Calculated properties

* Li4CuAsF3 (space group P6/mmm), pressure: 4.5 GPa: GGA-PBEsol unit-cell parameter a 4.964 Å, lattice parameter c 4.845 Å, crystal density 3.585 g/cc, average nearest-neighbor distance 1.956 Å, distance from arsenic to the closest atom in its first coordination shell 2.423 Å, d_max from As to its first coordination shell 2.423 Å
* FeO (space group I-4m2), pressure: 4.5 GPa: LDA (remark: doubtful) unit-cell parameter a 3.056 Å, lattice parameter c 4.185 Å, crystal density 6.106 g/cc, average nearest-neighbor distance 1.852 Å, distance from iron to the closest atom in its first coordination shell 1.852 Å, d_max from Fe to its first coordination shell 1.852 Å [experiment: FeO (wüstite, NaCl type, Fm-3m) at ambient pressure: density 5.7 g/cm³ (iron-deficient Fe1-xO)]
* Au3Ag4In5 (space group P3m1), (0001) plane strained biaxially by +0.5%: PBE+D3(BJ) unit-cell parameter a 3.102 Å, lattice parameter c 29.30 Å, crystal density 10.86 g/cc, average nearest-neighbor distance 2.927 Å, distance from silver to the closest atom in its first coordination shell 2.832 Å, d_max from Ag to its first coordination shell 3.102 Å
* Ti3HfCN3 (space group R3m), (0001) plane strained biaxially by +4.5%: r²SCAN unit-cell parameter a 3.211 Å, lattice parameter c 29.20 Å, crystal density 7.189 g/cc, average nearest-neighbor distance 2.191 Å, distance from nitrogen to the closest atom in its first coordination shell 2.149 Å, d_max from N to its first coordination shell 2.282 Å
* Cu3TeS3Cl (space group R3m), +1% biaxial strain in the (11-20) plane: GGA-PBE unit-cell parameter a 7.483 Å, lattice parameter c 10.42 Å, crystal density 4.476 g/cc, average nearest-neighbor distance 2.336 Å, distance from copper to the closest atom in its first coordination shell 2.292 Å, d_max from Cu to its first coordination shell 2.477 Å [experiment: unstrained Cu3TeS3Cl (R3m): a = 7.35, c = 10.387 Å (diffraction)]
* HfTa2Nb2N5 (space group I4/mmm): GGA-PBEsol unit-cell parameter a 3.098 Å, lattice parameter c 22.31 Å, crystal density 12.35 g/cc, average nearest-neighbor distance 2.183 Å
* Hf5CN4 (space group R-3m), (0001) plane strained biaxially by -2.4%: GGA-PBEsol unit-cell parameter a 3.124 Å, lattice parameter c 39.87 Å, crystal density 14.20 g/cc, average nearest-neighbor distance 2.231 Å, distance from carbon to the closest atom in its first coordination shell 2.234 Å, d_max from C to its first coordination shell 2.234 Å
* Sn2WCrS8, nanosheet: GGA-PBEsol unit-cell parameter a 3.144 Å, unit-cell parameter b 9.269 Å, average nearest-neighbor distance 2.278 Å, thickness between the outermost atoms 8.962 Å, distance from tin to the closest atom in its first coordination shell 2.502 Å, d_max from Sn to its first coordination shell 2.525 Å
* Zr2Ti2CN3 (space group R3m): r²SCAN unit-cell parameter a 3.152 Å, lattice parameter c 30.77 Å, crystal density 6.251 g/cc, average nearest-neighbor distance 2.199 Å
* CoNi3Si8 (space group C2/m), +1.5% uniaxial strain along [010]: GGA-PBEsol unit-cell parameter a 12.55 Å, unit-cell parameter b 3.849 Å, lattice parameter c 6.506 Å, crystal density 4.944 g/cc, average nearest-neighbor distance 2.302 Å, distance from silicon to the closest atom in its first coordination shell 2.287 Å
* WMoSe4, sheet, +1.6% uniaxial strain along a shortest lattice vector: GGA-PBEsol unit-cell parameter a 3.324 Å, unit-cell parameter b 5.648 Å, average nearest-neighbor distance 2.517 Å, thickness between the outermost atoms 3.324 Å, distance from tungsten to the closest atom in its first coordination shell 2.515 Å, d_max from W to its first coordination shell 2.531 Å
* Mg3SbBi (space group P3m1), -0.8% biaxial strain in the (0001) plane: GGA-PBEsol unit-cell parameter a 4.566 Å, lattice parameter c 7.293 Å, crystal density 5.089 g/cc, average nearest-neighbor distance 2.898 Å, distance from bismuth to the closest atom in its first coordination shell 2.871 Å, d_max from Bi to its first coordination shell 3.106 Å